First-principles data

| Formula | Space group | Case | Method | Remark | Volume [Å³ per atom] | experimental value |
|---|---|---|---|---|---|---|
| orthorhombic Au2ZnGeS2Se2 | Fmm2, No. 42 | - | SevenNet-l3i5 (machine-learned potential) | - | 24 | - |
| orthorhombic SbSe | Imm2, No. 44 | - | r2SCAN+D3(BJ) | - | 29 | - |
| Ti2CoN2 | I4/mmm | - | MACE-MPA-0 (machine-learned potential) | - | 10 | - |
| trigonal Al3P2As | P3m1, No. 156 | at 1 GPa | DFT (LDA) | - | 21 | - |
| Ti3Cu | Pm-3m | -0.5% biaxial strain in the (110) plane | DFT (LDA) | - | 15 | unstrained Ti3Cu (P4/mmm): volume = 15.53 Å³/atom (diffraction) |
| orthorhombic Fe3Pd2Ni | Imma, No. 74 | -0.8% biaxial strain in the (001) plane | DFT-PBEsol | - | 12 | - |
| triclinic C52H62Si2 | P-1, No. 2 | - | rVV10 | doubtful: the cell isn't fully relaxed | 9 | volume = 9.86 Å³/atom (296 K, diffraction) |
| triclinic Nb4Ru4CN3 | P-1, No. 2 | - | PET-MAD-S 1.6 (machine-learned potential) | - | 12 | - |